Simulation summary

Compound, Symmetry, Case, Theory, Remark, Result, lab value
silicon carbide (SiC), "P6_3/mmc, no. 194", "(10-10)-oriented surface, 9.9 Å slab", PBE, -, density of states within about 0.2 eV of the Fermi energy 0.404 states/eV per atom, -
Zr3Si3N8, "R3, no. 146", -, r2SCAN, -, conduction-band effective mass 1.09 m₀, -
beta-gallium oxide, "C2/m, no. 12", -, HSE06, -, calculated electronic band gap 4.4 eV, "band gap 4.85 eV (beta, monoclinic)"
zinc-blende aluminum antimonide, -, "(110)-oriented surface, 4.4 Å slab", PBE, -, E_vac − E_CBM 3.7 eV, "electron affinity 3.65 eV (single crystal, (110) face, photoelectric threshold minus gap)"
NbSSe, "R3m, no. 160", "freestanding sheet, 1L nanosheet", optB88-vdW, doubtful, work function 5.8 eV, -
Ge3Si3N8, "R-3m, no. 166", "neutral germanium-on-silicon antisite defect (6-fold site), 28-site supercell, all Δμ = 0 relative to the elemental phases", LDA, doubtful: it includes the strain energy of another functional's geometry, ΔEf 2.6 eV, -
GaAl3N4, "P3m1, no. 156", "substitutional carbon on the nitrogen site (site 1 of 4), substitution level 1/16", revPBE, -, calculated largest eigenvalue gap in the neighborhood of the Fermi level 3.056 eV; calculated energy separation between the highest filled and lowest empty states 0.000 eV, "GaAl3N4 (alloy, P63mc): band gap 5.2 eV (film, doped, 295 K, photoluminescence)"
C40 TaSi2, P6422, "(0001) surface, 8.7 Å film", PBEsol, -, density of states within about 0.2 eV of the Fermi energy 0.761 states/eV per atom, -
ZrTiSi4, "F222, no. 22", "(110)-oriented surface, 8.6 Å slab", PBEsol, doubtful: it includes the strain energy of another functional's geometry, surface energy per unit area 2.2 J m-2, -
MoFeCuMg, "P4mm, no. 99", -, PBEsol, -, magnetic moment per atom 0.6 μB per atom, -
YAl3In2N6, "P3m1, no. 156", "substitutional oxygen on the nitrogen site (site 1 of 6), substitution level 1/24", HSEsol, -, calculated largest eigenvalue gap in the neighborhood of the Fermi level 1.757 eV; calculated energy separation between the highest filled and lowest empty states 0.000 eV, -
AlTaN2O, "Cc, no. 9", "(010)-oriented surface, 9.2 Å slab", B3LYP, -, valence band maximum below the vacuum level 5.9 eV, -
ZnCd4SSe2Te2, Cm, -, PBE, doubtful, directional harmonic mean hole mass ⟨1/mh*⟩⁻¹ 0.514 m₀, -
Cu3Ni, "Pm-3m, no. 221", -, MACE-MPA-0 (machine-learned potential), -, E_form 0.0 eV per atom, -
KTl2Li3I3Br3, "Cm, no. 8", -, PBEsol, -, isotropic aggregate VP 2.522 km/s; shear sound speed (polycrystalline) 1.320 km/s; Debye temperature from elastic wave velocities 141.8 K, -
InGaAlAs3, -, "(010) film, about 10 Å thick ({100} on the underlying tetragonal axes)", HSE06@PBE, -, calculated minimum vertical band gap 1.553 eV, -